ZrTa<sub>2</sub>Fe<sub>3</sub> (space group P4/mmm, tetragonal) (magnetic ordering: ferromagnetic) was studied in DFT-PBEsol, where its a equals 3.049 angstrom, its cell parameter along the c axis equals 9.329 angstrom, its crystal density equals 11.89 g cm⁻³ and its average nearest-neighbor distance equals 2.620 angstrom. Within DFT-HSE06, In<sub>3</sub>GaAl<sub>4</sub>SbAs<sub>7</sub> (space group Pm, monoclinic) is found to have an a of 7.226 angstrom, a lattice constant b of 4.161 angstrom, a cell parameter along the c axis of 13.84 angstrom, a crystal density of 4.737 g cm⁻³, an average nearest-neighbor distance of 2.512 angstrom and an interaxial angle β in the conventional cell of 100.2 °. Within DFT-HSE06, Cs<sub>2</sub>LiNF<sub>6</sub> (space group Fm-3m, cubic) is found to have an a of 8.489 angstrom, a crystal density of 4.351 g cm⁻³, an average nearest-neighbor distance of 2.124 angstrom, a shortest N–neighbor distance in the first coordination shell of 1.827 angstrom and a maximum first-shell N–neighbour separation r<sub>max</sub> of 1.827 angstrom. RaSr<sub>2</sub>PdO<sub>5</sub> (space group Immm, orthorhombic) was studied in DFT-r2SCAN, where its a equals 3.989 angstrom, its lattice constant b equals 6.031 angstrom, its cell parameter along the c axis equals 11.72 angstrom, its crystal density equals 6.921 g cm⁻³, its average nearest-neighbor distance equals 2.238 angstrom and its shortest Ra–neighbor distance in the first coordination shell equals 2.980 angstrom. Within DFT-r2SCAN, Zr2PdAu3 (space group P4mm) is found to have an a of 3.552 angstrom, a cell parameter along the c axis of 8.715 angstrom, a crystal density of 13.29 g cm⁻³ and an average nearest-neighbor distance of 2.867 angstrom. Sr<sub>2</sub>ScO<sub>3</sub>F (space group P4/nmm, tetragonal) was studied in DFT-HSE06, where its a equals 4.055 angstrom, its cell parameter along the c axis equals 12.90 angstrom, its crystal density equals 4.495 g cm⁻³ and its average nearest-neighbor distance equals 2.203 angstrom. Within DFT-PBEsol, UHg2 (space group P6/mmm) (+2.4% biaxial strain in the (0001) plane) is found to have an a of 5.183 angstrom, a cell parameter along the c axis of 2.909 angstrom, a crystal density of 15.69 g cm⁻³, an average nearest-neighbor distance of 2.909 angstrom, a shortest U–neighbor distance in the first coordination shell of 2.909 angstrom and a maximum first-shell U–neighbour separation r<sub>max</sub> of 3.327 angstrom. In the lab, unstrained UHg2 (AlB2 type, P6/mmm) shows a = 4.98, c = 3.22 Å. In the lab, unstrained UHg2 (hexagonal, P6/mmm) shows a density of 15.29 g/cm³. Within DFT-r2SCAN, D0a NbPt<sub>3</sub> (+1% isotropic strain within the (001) plane) is found to have an a of 4.636 angstrom, a lattice constant b of 5.628 angstrom, a cell parameter along the c axis of 4.856 angstrom, a crystal density of 17.77 g cm⁻³, an average nearest-neighbor distance of 2.777 angstrom and a shortest Pt–neighbor distance in the first coordination shell of 2.776 angstrom. In experiments on NbPt3 (Pmmn), a = 4.564, b = 5.534 Å (cell quoted from ICSD 645212, on the paper's own axes). Within DFT-r2SCAN, Ta<sub>11</sub>Cr (space group Cmmm, orthorhombic) (P = 12 GPa) is found to have an a of 4.546 angstrom, a lattice constant b of 13.63 angstrom, a cell parameter along the c axis of 6.456 angstrom, a crystal density of 16.96 g cm⁻³, an average nearest-neighbor distance of 2.742 angstrom and a shortest Cr–neighbor distance in the first coordination shell of 2.701 angstrom. MnCoPtAl (space group F-43m) was studied in DFT-PBEsol, where its a equals 5.911 angstrom, its crystal density equals 10.80 g cm⁻³, its average nearest-neighbor distance equals 2.560 angstrom, its shortest Al–neighbor distance in the first coordination shell equals 2.560 angstrom and its maximum first-shell Al–neighbour separation r<sub>max</sub> equals 2.560 angstrom. Cu<sub>2</sub>ZnCdGa<sub>2</sub>S<sub>6</sub> (space group P1, triclinic) (-1.2% isotropic strain within the (001) plane) was studied in DFT-HSE06, where its a equals 6.584 angstrom, its lattice constant b equals 6.584 angstrom, its cell parameter along the c axis equals 6.724 angstrom, its crystal density equals 4.445 g cm⁻³, its average nearest-neighbor distance equals 2.294 angstrom and its shortest Cd–neighbor distance in the first coordination shell equals 2.469 angstrom. La2Pt8P (space group Amm2) was studied in DFT-r2SCAN, where its a equals 4.280 angstrom, its lattice constant b equals 17.59 angstrom, its cell parameter along the c axis equals 5.447 angstrom, its crystal density equals 15.14 g cm⁻³, its average nearest-neighbor distance equals 2.565 angstrom and its shortest P–neighbor distance in the first coordination shell equals 2.227 angstrom. CeLaCd<sub>3</sub>Pb<sub>3</sub> (space group P-4m2, tetragonal) was studied in DFT-r2SCAN, where its a equals 4.765 angstrom, its cell parameter along the c axis equals 9.569 angstrom, its crystal density equals 9.461 g cm⁻³, its average nearest-neighbor distance equals 3.347 angstrom, its shortest Pb–neighbor distance in the first coordination shell equals 3.329 angstrom and its maximum first-shell Pb–neighbour separation r<sub>max</sub> equals 3.424 angstrom. RbAlSe<sub>2</sub>O<sub>8</sub> (space group P-3m1, trigonal) (P = 8 GPa) was studied in DFT-r2SCAN, where its a equals 5.174 angstrom, its cell parameter along the c axis equals 6.926 angstrom, its crystal density equals 4.120 g cm⁻³, its average nearest-neighbor distance equals 1.735 angstrom, its shortest O–neighbor distance in the first coordination shell equals 1.614 angstrom and its maximum first-shell O–neighbour separation r<sub>max</sub> equals 1.627 angstrom. alpha-Li<sub>3</sub>N (-1% isotropic strain within the (0001) plane) was studied in DFT-r2SCAN, where its a equals 3.573 angstrom, its cell parameter along the c axis equals 3.859 angstrom, its crystal density equals 1.355 g cm⁻³, its average nearest-neighbor distance equals 1.996 angstrom, its shortest Li–neighbor distance in the first coordination shell equals 1.930 angstrom and its maximum first-shell Li–neighbour separation r<sub>max</sub> equals 2.063 angstrom. When unstrained Li3N (C32 type (approximately), P6/mmm) is measured, a = 3.66, c = 3.88 Å. When unstrained Li3N (P6/mmm) is measured, the density is 1.28 g/cm³. 15R-SiC (space group R3m, rhombohedral) was studied in DFT-r2SCAN, where its a equals 3.077 angstrom, its cell parameter along the c axis equals 37.77 angstrom, its crystal density equals 3.225 g cm⁻³, its average nearest-neighbor distance equals 1.884 angstrom, its shortest Si–neighbor distance in the first coordination shell equals 1.883 angstrom and its maximum first-shell Si–neighbour separation r<sub>max</sub> equals 1.894 angstrom. In the lab, it shows a = 3.073, c = 37.7 Å (15R) and a density of 3.21 g/cm³ (15R). Within DFT-r2SCAN, In<sub>4</sub>NP<sub>3</sub> (space group Pmm2, orthorhombic) is found to have an a of 4.011 angstrom, a lattice constant b of 8.088 angstrom, a cell parameter along the c axis of 5.625 angstrom, a crystal density of 5.152 g cm⁻³ and an average nearest-neighbor distance of 2.369 angstrom. Within DFT-r2SCAN, Cr<sub>2</sub>Se<sub>3</sub> (space group P-31c, trigonal) (+1% isotropic strain within the (0001) plane) is found to have an a of 6.395 angstrom, a cell parameter along the c axis of 11.69 angstrom, a crystal density of 5.472 g cm⁻³, an average nearest-neighbor distance of 2.531 angstrom, a shortest Cr–neighbor distance in the first coordination shell of 2.525 angstrom and a maximum first-shell Cr–neighbour separation r<sub>max</sub> of 2.570 angstrom. As measured, unstrained Cr2Se3 (M (monoclinic, I2/m), C2/m) has a density of 5.8 g/cm³. Within DFT-r2SCAN, Li<sub>3</sub>TaNb<sub>2</sub>Co<sub>3</sub>Al<sub>3</sub> (space group Imm2, orthorhombic) (Imm2 ordering, 100% unlike pairs) is found to have an a of 4.180 angstrom, a lattice constant b of 12.54 angstrom, a cell parameter along the c axis of 5.913 angstrom, a crystal density of 6.912 g cm⁻³ and an average nearest-neighbor distance of 2.553 angstrom. C6H2F4O2 (space group P21/c) (at 1.5 GPa) was studied in HSE06+D3, where its a equals 6.417 angstrom, its lattice constant b equals 4.558 angstrom, its cell parameter along the c axis equals 9.900 angstrom, its crystal density equals 2.196 g cm⁻³, its average nearest-neighbor distance equals 1.239 angstrom and its shortest H–neighbor distance in the first coordination shell equals 0.986 angstrom. Within DFT-HSE06, Hg<sub>2</sub>Zn<sub>3</sub>S<sub>5</sub> (space group R3m, rhombohedral) (uniaxially strained by -3% along [1-100]) is found to have an a of 3.886 angstrom, a cell parameter along the c axis of 49.45 angstrom, a crystal density of 5.714 g cm⁻³, an average nearest-neighbor distance of 2.380 angstrom, a shortest S–neighbor distance in the first coordination shell of 2.331 angstrom and a maximum first-shell S–neighbour separation r<sub>max</sub> of 2.535 angstrom. Within DFT-r2SCAN, CdHg<sub>2</sub>Te<sub>3</sub> (space group Cmc2<sub>1</sub>, orthorhombic) is found to have an a of 13.91 angstrom, a lattice constant b of 8.035 angstrom, a cell parameter along the c axis of 7.621 angstrom, a crystal density of 6.988 g cm⁻³ and an average nearest-neighbor distance of 2.842 angstrom. Within DFT-r2SCAN, CdZn4O5 (space group Immm) (+1.5% uniaxial strain along [010]) is found to have an a of 3.048 angstrom, a lattice constant b of 4.501 angstrom, a cell parameter along the c axis of 15.39 angstrom, a crystal density of 7.138 g cm⁻³, an average nearest-neighbor distance of 2.115 angstrom and a shortest Cd–neighbor distance in the first coordination shell of 2.251 angstrom. Within rev-vdW-DF2, AsOF (space group P21) (-1% biaxial strain in the (010) plane) is found to have an a of 3.962 angstrom, a lattice constant b of 4.432 angstrom, a cell parameter along the c axis of 5.576 angstrom, a crystal density of 3.747 g cm⁻³, an average nearest-neighbor distance of 1.816 angstrom and a shortest F–neighbor distance in the first coordination shell of 1.827 angstrom.